DFT results

r²SCAN run on CaSn2O5 (space group #63) finished: average volume per atom = 14.3 A^3/atom
PBEsol run on Ta4Au (space group #87), +1% isotropic strain within the (110) plane finished: average volume per atom = 17.7 A^3/atom
PBEsol run on Li2Te (space group P4/nmm) (remark: without LO-TO splitting) finished: highest optical phonon frequency at Γ = 407 cm-1
r²SCAN run on Mg4ZnO5 (space group #139), +1.2% isotropic strain within the (001) plane finished: out-of-plane strain ε_⊥ for the (001) orientation = -0.823 %
PBEsol run on MgAlInSe4 (space group #74) (remark: doubtful) finished: hole effective mass m_h* harmonically averaged over directions = 0.677 m₀
HSE06+D3 run on YHBrI (space group #186), P = 3 GPa (remark: without LO-TO splitting) finished: highest optical phonon frequency at Γ = 1107 cm-1
r²SCAN run on Y2Ni2Cu (space group Immm) finished: B_0 = 99 GPa
rVV10 run on HfSnSe2Te2 (space group #12), +2% isotropic strain within the (100) plane (remark: without LO-TO splitting) finished: highest optical phonon frequency at Γ = 173 cm-1
PBEsol run on RbTaOI4 (space group #5) (remark: doubtful: it includes the strain energy of another functional's geometry) finished: heat of formation = -1.42 eV per atom
SevenNet-0 (machine-learned potential) run on Ca2GaIO6 (space group R3) finished: average volume per atom = 15.3 A^3/atom
r²SCAN run on K2MgGeTe4 (space group #121) (remark: without LO-TO splitting) finished: highest optical phonon frequency at Γ = 266 cm-1
HSEsol run on Rh5Cd (space group P4/mmm) finished: calculated VBM–CBM gap = 0.00 eV
MACE-MPA-0 (machine-learned potential) run on SiSn (space group #44), [001] axis strained uniaxially by -3% finished: average volume per atom = 28.6 A^3/atom
PBEsol run on AgCs2AlF6 (space group #225) finished: calculated VBM–CBM gap = 3.36 eV
CHGNet 0.3.0 (machine-learned potential) run on Tl3In2Cl2Br3 (space group Cm), +2.4% biaxial strain in the (001) plane, other dimensions held (remark: without LO-TO splitting) finished: highest optical phonon frequency at Γ = 108 cm-1
r²SCAN+D3(BJ) run on Hf6TeSe3 (space group #38) finished: heat of formation = -0.99 eV per atom
r²SCAN run on Ta2W3Ti4 (space group P-3m1) finished: heat of formation = 0.08 eV per atom
r²SCAN run on thallium cobalt trichloride (space group #194), -1.6% isotropic strain within the (10-10) plane (remark: doubtful: the cells may be in different spin or electronic states, so their differences needn't come from the stated change) finished: lowest optical phonon frequency at Γ (imaginary shown as negative) = -284.5 cm-1
HSE06 run on L12-ordered Au3Cu finished: density of states within about 0.4 eV of the Fermi energy = 0.237 states/eV per atom
HISS run on SrSc2HfO6 (space group R3) finished: single-crystal elastic constant C33 = 229.2 GPa, single-crystal elastic constant C44 = 72.83 GPa, Hill-averaged Poisson ratio = 0.293, speed of sound (longitudinal, polycrystalline) = 6.749 km/s, polycrystalline transverse sound velocity = 3.654 km/s, Θ_D (elastic) = 519.4 K
RS-DDH run on Cs3TlF4 (space group #160), +2% isotropic strain within the (0001) plane finished: calculated VBM–CBM gap = 6.96 eV
PET-OMat-S+D3(BJ) (machine-learned potential) run on orthorhombic antimony(III) selenide (space group #62), -2% isotropic strain within the (100) plane (remark: without LO-TO splitting) finished: highest optical phonon frequency at Γ = 214 cm-1 [measured: Sb2Se3 (Pnma): highest zone-centre phonon = 213 cm⁻¹ (at 300 K, by Raman spectroscopy, on a single crystal)]
PBEsol run on Pb2O3 (space group P21/c), at 4 GPa finished: calculated VBM–CBM gap = 1.09 eV
HSE06 run on Pt3Pb (space group #221), with the lattice vectors of Pt3Al finished: lowest optical phonon frequency at Γ (imaginary shown as negative) = 129.2 cm-1